crystal	symmetry	system	functional	remark	result	expt.
TaSbO5	Cc	-	HSE	-	calculated minimum direct energy gap 4.19 eV; calculated E$_g$ (with SOC) 4.19 eV; calculated density 7.72 g/cm^3; formation energy with respect to competing phases -12 meV per atom	-
Ce1 O7 V2	Pa$\bar{3}$	element: O	r²SCAN+U	-	surface oxygen vacancy formation energy 2.86 eV	-
(111) In2 O4 Tl1 surface	Fd$\bar{3}$m	-	r²SCAN	-	IP 5.33 eV	-
B1 Pt2	Cmcm	-	r²SCAN+rVV10	-	magnetic moment per atom 0.00 μB per atom	-
(213) anatase-type zirconium dioxide surface	-	-	GGA-PBEsol	-	surface energy per unit area 1.13 J/m^2	ZrO2 (monoclinic, P21/c): mean surface energy 2.9 J/m² (surface enthalpy, hydrated surface, averaged over facets, calorimetry on nanoparticles)
N3 Ta2	P$\bar{4}$m2	-	r²SCAN-L	-	calculated E$_{gap}$ 0.00 eV	-
beta-molybdenum monoboride	-	-	r²SCAN	-	degree of elongation of the equilibrium particle shape 1.01; Wulff shape flatness 1.05; relative area of the most exposed facet family in the Wulff construction 58 %; average surface energy of the equilibrium crystal shape 2.73 J/m^2; E$_f$ of a 5 nm nanoparticle -0.287 eV/atom; Wadell sphericity of the Wulff polyhedron 0.91	-
As2 Ba3 Hg1 K2 S2	P$\bar{3}$m1	-	r²SCAN	-	magnetic moment per atom 0.00 μB per atom	-
Ag3 Na1 O4	P2$_1$/c	-	r²SCAN	-	formation enthalpy -0.46 eV/atom	-
(111) pyrochlore Tl$_2$Rh$_2$O$_7$ surface	-	-	RPBE	-	O adsorption energy (RPBE) 2.55 eV; Cl adsorption energy (RPBE) 0.10 eV; RPBE adsorption energy difference E$_{ads}$(O) − E$_{ads}$(Cl) 2.45 eV	-
LiPb3SiSe4I3	P63	(21-31) surface	r²SCAN	perhaps lowered by a distortion	surface energy per unit area 0.22 J/m^2	-
potassium bismuthate	P6$_3$22	-	HSE	-	magnetic moment per atom 0.00 μB per atom	-
RbIr4In6	P-6m2	-	r²SCAN+rVV10	-	magnetic moment per atom 0.00 μB per atom	-
(001) Ni15 O32 Si8 V1 surface	Cm	-	r²SCAN+U	-	surface energy per unit area 1.12 J/m^2	-
Ru2 Sc1 V1	Fm$\bar{3}$m	-	r²SCAN	-	G 96 GPa; Young's modulus 249 GPa	-
P2 Ru2 Sr1	I4/mmm	-	r²SCAN	-	bulk modulus K 97 GPa	-
Br6 Cs2 Na1 Y1	I4/m	-	an estimate of Ce³⁺'s light (r²SCAN+U ΔSCF and a learned potential's force constants, scaled to measurement)	-	estimated E$_{em}$ (Ce³⁺, 5d→4f) 3.38 eV	-
Mg7H12F2	P21/c	-	r²SCAN	-	magnetic moment per atom 0.00 μB per atom	-
1T-platinum(IV) sulfide	P$\bar{3}$m1	-	optB86b-vdW	-	calculated density 7.86 g/cm^3; formation energy with respect to competing phases -103 meV per atom	density 7.66 g/cm³ (hexagonal, powder)
Cd1 Cu4 Tm1	F$\bar{4}$3m	-	r²SCAN	-	degree of elongation of the equilibrium particle shape 1; Wulff shape flatness 1; relative area of the most exposed facet family in the Wulff construction 46 %; average surface energy of the equilibrium crystal shape 1.61 J/m^2; E$_f$ of a 5 nm nanoparticle -0.096 eV/atom; Wadell sphericity of the Wulff polyhedron 0.99	-
dibasic strontium phosphate	P$\bar{1}$	-	HSE	-	formation enthalpy -2.47 eV/atom	SrHPO4 (phase not stated): formation enthalpy -431.3 kcal/mol (298 K)
Lu6 O12 W1	R$\bar{3}$	-	r²SCAN	-	bulk modulus K 165 GPa	-
(001) vanadyl arsenate surface	P$\bar{1}$	-	r²SCAN+rVV10	-	IP 8.61 eV	-
Cu1 Li2 Nd1 O1 S1 Se1	P4/nmm	-	r²SCAN+rVV10	4f moments left out	magnetic moment per atom 0.00 μB per atom	-